First-principles data

- delafossite silver indium oxide (space group R-3m, No. 166), -3% equibiaxial strain in (11-20): GAM volume per atom 15 Å3/atom; vs measured: unstrained AgInO2 (R-3m): volume = 14.63 Å³/atom (diffraction)
- ordered Cd0.2Zn0.8S0.2Se0.8 (space group I-4m2, No. 119): Stillinger-Weber (force field) volume per atom 23 Å3/atom
- BaNiPdP4 (space group I-4m2, No. 119), under uniaxial strain of -1% in the [100] direction: PBEsol volume per atom 18 Å3/atom
- Ag4SiCSe6 (space group Pm): SCAN volume per atom 23 Å3/atom
- Au3NbS3Se (space group R3m): PBEsol (remark: doubtful) volume per atom 25 Å3/atom
- Ti4Pt5Pd (space group P4/mmm): PET-MAD-S 1.6 (machine-learned potential) volume per atom 15 Å3/atom
- Sc5Ag4Cd (space group P4/mmm, No. 123): MACE-MPA-0 (machine-learned potential) volume per atom 21 Å3/atom
- C6H16Cu2N2O12 (space group P-1, No. 2), at a pressure of 1 GPa: HSE06+D3(BJ) volume per atom 9 Å3/atom; vs measured: C6H16Cu2N2O12 (P-1) at ambient pressure: volume = 9.22 Å³/atom (293 K, diffraction)